First-principles data

Y$_{6}$AlGaN$_{2}$ in Fm$\bar{3}$m, no. 225, +2.25% shear strain between [110] and [001] by TM → average DOS within approximately ±0.2 eV of the Fermi level 0.397 states/eV per atom, elastic strain energy 2.221 meV atom⁻¹, shearing stress (τ) 1.478 GPa
TiRh in Cmmm, no. 65 by SOGGA → average DOS within approximately ±0.4 eV of the Fermi level 0.953 states/eV per atom
BiSb$_{3}$Se$_{6}$ in Pm, no. 6 by rVV10 → K$_{0}$ 37 GPa
Ge$_{2}$As$_{2}$Te$_{5}$ in P$\bar{3}$m1, no. 164 by HSE06 → theoretical VBM–CBM gap 0.54 eV
MgLuZn in P$\bar{6}$2m, no. 189 by vdW-DF-cx → E$_{form}$ -0.26 eV/atom
BaSrPtGa in R3m, no. 160 by r²SCAN → volume 36.6 Å^3/atom
WMo$_{2}$O$_{8}$ in P$\bar{3}$m1, no. 164, -1.5% biaxial strain in the (0001) plane by vdW-DF-cx → average DOS within approximately ±0.4 eV of the Fermi level 0.274 states/eV per atom, elastic strain energy 2.125 meV atom⁻¹, average in-plane normal stress (+ tensile, − compressive) -1.605 GPa
AgPbSeF in P4/nmm, no. 129, -1% biaxial strain in the (001) plane by r²SCAN → volume 20.1 Å^3/atom
Zr$_{4}$Si$_{2}$CN in P$\bar{3}$m1, no. 164, -2.25% biaxial strain in the (0001) plane, other dimensions held by r²SCAN → lowest q = 0 optical phonon frequency ν$_{opt}$ (minus sign if imaginary) 91.44 cm-1
RbCd$_{4}$P$_{2}$Bi in R$\bar{3}$m, no. 166 by r²SCAN → a-axis lattice constant 4.499 angstrom, lattice constant c 38.66 angstrom, crystal density 5.925 g cm⁻³, average distance from each atom to its closest neighbor 2.763 angstrom
W$_{3}$MoSe$_{2}$Te$_{6}$ in P3m1, no. 156, +2.4% uniaxial strain along [1-100], other dimensions held by r2SCAN+rVV10 → elastic strain energy 6.295 meV atom⁻¹, applied uniaxial stress (σ > 0 for tension) 3.366 GPa
MgHg$_{5}$SSe$_{5}$ in Cm, no. 8 by PBEsol → volume 25.8 Å^3/atom
HfMoN in P4/nmm, no. 129 by r²SCAN → volume 13.1 Å^3/atom
Ta3AlC2 in P63/mmc, at 16 GPa by TM → volume 12.4 Å^3/atom [measured: Ta3AlC2 (P63/mmc) at ambient pressure: volume = 13.32 Å³/atom (293 K, diffraction)]
In$_{4}$AlAs$_{4}$Sb in R3m, no. 160, +0.75% shear strain between [1-100] and [11-20] by PBEsol (remark: without LO-TO splitting) → highest phonon wavenumber at q = 0 (without LO–TO splitting) 348 cm-1
SiBr3 in R-3, at 1 GPa by r2SCAN+D3(BJ) → volume 30.7 Å^3/atom [measured: SiBr3 (C2/m) at ambient pressure: volume = 33.76 Å³/atom (173 K, diffraction)]